Calculated properties

Task: estimate the AM05 result for InIr3 [Pm-3m].
Answer: cell volume per atom 15.2 Å³/atom

Task: estimate the SevenNet-0 (machine-learned potential) result for TiTaCo6 [P4/mmm].
Answer: E_form -0.27 eV/atom

Task: estimate the DFT (PBE) result for AlCu2Ni [Cmmm].
Answer: cell volume per atom 12.3 Å³/atom

Q: What does DFT (PBEsol) give for ZrSiC2 [P63mc] (+1% biaxial strain in the (0001) plane) (remark: doubtful)?
A: The static dielectric constant κ is 19.7.

Q: What does DFT (PBEsol) give for SnSi9 [I-4m2] (remark: without LO-TO splitting)?
A: The top zone-centre optical mode is 491 cm⁻¹.

Q: What does MACE-MPA-0 (machine-learned potential) give for Pb3Si5 [Amm2] (remark: without LO-TO splitting)?
A: The top zone-centre optical mode is 403 cm⁻¹.

Q: What does DFT (PBE) give for ordered Na0.5Li0.5Si [Imm2]?
A: The E_form is 0.26 eV/atom.

Task: estimate the optB88-vdW result for PbBa3S4 [Pm-3m].
Answer: lowest optical phonon frequency at Γ (imaginary shown as negative) -93.93 cm⁻¹

Q: What does PET-OMAD-S (machine-learned potential) give for hexagonal close-packed aluminium?
A: The K0 is 78 GPa.
Experiment gives Al (Fm-3m) a bulk modulus of 77 GPa (polycrystal, rolled).

Q: What does DFT (PBE) give for BiAuCs2Br6 [P4/mmm] (remark: doubtful)?
A: The density of electronic states g(E) within roughly 0.2 eV on either side of the Fermi level is 0.148 states/eV per atom.

Q: What does DFT-LDA give for ilmenite NaSbO3 [R-3]?
A: The ε∞ (isotropic average) is 3.382, the isotropically averaged refractive index n(λ → ∞) is 1.839 and the optical anisotropy Δn (ne − no) is -0.234.
As measured, it has a refractive index of 1.75 (powder, commercial grade, about 95% pure) and a size of the birefringence of 0.21 (at 589 nm, optically negative, rotary compensator).

Task: estimate the DFT (PBE) result for SnCsBrI2 perovskite [P4/mmm].
Answer: calculated lowest direct bandgap 0.351 eV
When SnCsBrI2 (alloy, Pm-3m) is measured, the band gap is 1.41 eV (film, 295 K, diffuse reflectance).

Task: estimate the PET-MAD-S 1.6 (machine-learned potential) result for LaLiSb2 [P4/nmm] (-0.75% biaxial strain in the (001) plane).
Answer: cell volume per atom 26.6 Å³/atom

Q: What does HSE06@PBE give for a two-dimensional (2D) nanosheet of PtSSe (remark: doubtful)?
A: The ionization potential (IP) is 6.60 eV.

Q: What does DFT (PBE) give for VWCN [Pm] (on the lattice of WNbCN)?
A: The density of electronic states g(E) within roughly 0.2 eV on either side of the Fermi level is 0.734 states/eV per atom.

Q: What does DFT (PBE) give for ordered PbHf0.5Zr0.5O3 [P4/mmm] (on the lattice of Pb2HfTiO6)?
A: The mean nearest-neighbour distance is 2.193 Å and the average nearest-neighbor distance at the 6-coordinate Zr site is 2.037 Å.